HfPbO₃ [#221] (same cell size and shape as PbTiO₃) was studied in LDA, where its hole mass (harmonic mean over directions) equals 0.404 m_e.
VTaHfSi₆ [#3] was studied in SCAN, where its density of states within about 0.2 eV of the Fermi level equals 0.253 states/eV per atom.
Experimentally, unstrained TiPbO3 (P4mm) has a volume of 12.68 Å³/atom (298 K, diffraction). Within PBE, tetragonal TiPbO₃ [#99] ((100) biaxial strain, ε = +1.2%) is found to have a volume of 14.3 Å³ per atom.
GeSi₃ [#160] (+2% biaxial strain parallel to (0001), zero out-of-plane strain) was studied in GW (G0W0@PBE), where its calculated band gap equals 0.96 eV.
Experimentally, SiC (β, cubic, F-43m) has a formation enthalpy of -65.3 kJ/mol (298 K). Within r2SCAN, 21R-SiC (remark: doubtful: it includes the strain energy of another functional's geometry) is found to have an energy of formation of -0.36 eV per atom.
Within LDA, InTl₂I₃ [#65] is found to have a mean electron mass of 0.25 electron masses.
GaCuSe₂ [#141] was studied in r2SCAN, where its density of states within about 0.2 eV of the Fermi level equals 0.358 states/eV per atom.
Within PBEsol, AlGaIn₂N₄ [#156] ((0001) biaxial strain, ε = +1.6%) is found to have a volume of 13.4 Å³ per atom.
Cs₂Se [#194] was studied in PBEsol, where its volume equals 39.6 Å³ per atom.
CoCu3Al4 [P3m1] was studied in PET-OMat-S (machine-learned potential), where its energy of formation equals -0.02 eV per atom.
Within r2SCAN, Nb₂TiHfSi₄ [#6] ((100) biaxial strain, ε = +1.5%) is found to have a longest distance from Nb to its first shell of neighbours of 2.825 Å and a strain normal to the (100) plane of -0.849 %.
Within PET-OMat-S (machine-learned potential), AgInSn [P3m1] is found to have a volume of 24.1 Å³ per atom.
In the lab, ZnS (P63mc) shows a band gap of 3.91 eV (2H, 2 K, gap at Gamma). 2H-ZnS (wurtzite input cell) was studied in HSEsol, where its calculated smallest direct gap equals 3.311 eV.
In experiments on unstrained In2O3 (Ia-3), the band gap is 2.7 eV. Within LDA, Rh2O3(II)-type In₂O₃ ((001) biaxial strain, ε = +0.5%) is found to have a calculated band gap of 0.81 eV.
Nb₄CN₂ [#139] ((001) biaxial strain, ε = +0.75%) was studied in PET-OMAD-S (machine-learned potential), where its energy relative to the unstrained cell equals 2.281 meV/atom and its mean in-plane stress, positive in tension equals 4.028 GPa.
BaCaHfZrO6 [Pmmm] was studied in PBEsol (remark: doubtful), where its hole mass (harmonic mean over directions) equals 1.211 m_e.
Within MACE-MPA-0+D3(BJ) (machine-learned potential), TiZrHf₂O₈ [#111] (+0.8% strain applied along the [100] axis) is found to have an energy relative to the unstrained cell of 0.697 meV/atom and a uniaxial stress, positive in tension of 2.506 GPa.
MoVO₅ [#107] was studied in vdW-DF-C09, where its density of states within about 0.2 eV of the Fermi level equals 0.285 states/eV per atom.
Experimentally, unstrained TiBaO3 (P4mm) has a highest zone-centre phonon of 519 cm⁻¹ (polycrystal, Raman). Within PBEsol, tetragonal perovskite TiBaO₃ (under uniaxial strain of +2.4% in the [110] direction, other dimensions fixed) (remark: without LO-TO splitting) is found to have a top optical phonon of 522 cm⁻¹.
ReMo₃S₈ [#44] (pressurized to 1 GPa) was studied in PBE+D3(BJ), where its lattice constant a equals 3.124 Å, its lattice constant b equals 23.81 Å, its lattice constant c equals 5.433 Å, its density equals 6.004 g/cm³, its mean distance to the nearest neighbour equals 2.389 Å and its shortest distance from Re to its first shell of neighbours equals 2.369 Å.
CuNiCo [#5] was studied in AM05, where its net moment equals 0.72 μB per atom.
AlBN2 [Amm2] was studied in optB88-vdW, where its hole mass (harmonic mean over directions) equals 1.213 m_e.
Within WC, Pb₃Se₂Te [#71] is found to have a volume of 30.7 Å³ per atom.
AgBePt₂ [#225] was studied in PBEsol, where its lowest optical phonon at the zone centre (negative if imaginary) equals 116.7 cm⁻¹.
Within PBEsol, Sn₃Si₇ [#44] (remark: doubtful: the gap is so narrow that the bands may be inverted) is found to have a hole mass (harmonic mean over directions) of 0.151 m_e.
Within PET-OMAD-S (machine-learned potential), Ga₂CaP₂ [#194] is found to have a shear modulus (Hill average) of 45.81 GPa, a Young's modulus (Hill average) of 111.8 GPa, an elastic constant C11 of 135.1 GPa, an elastic constant C12 of 39.43 GPa, an elastic constant C13 of 33.59 GPa and an elastic constant C33 of 117.0 GPa.
Within PBE, Cu₄CdMgSi₂Se₈ [#6] ((001) biaxial strain, ε = -1%) is found to have a mean electron mass of 0.12 electron masses.
Within PET-MAD-S 1.6 (machine-learned potential), ZnSn₂Pb₃Te₆ [#99] is found to have a volume of 32.6 Å³ per atom.
rock-salt SrTe [#225] ((111) biaxial strain, ε = -1.2%) was studied in PBEsol, where its static permittivity equals 11.3.
Within PBEsol, YLaO₃ [#156] (+3% strain applied along the [11-20] axis) is found to have a mean transverse strain of -1.136 %.
Within PBEsol, Al₂ScLaO₆ [#121] is found to have a volume of 10.1 Å³ per atom.
Within LDA, TiNbN2 [P4/mmm] (+0.5% uniaxial strain along [001]) is found to have a density of states within about 0.2 eV of the Fermi level of 0.425 states/eV per atom, a mean Fermi velocity of 8.477 10⁵ m/s, an energy relative to the unstrained cell of 0.470 meV/atom and a uniaxial stress, positive in tension of 3.544 GPa.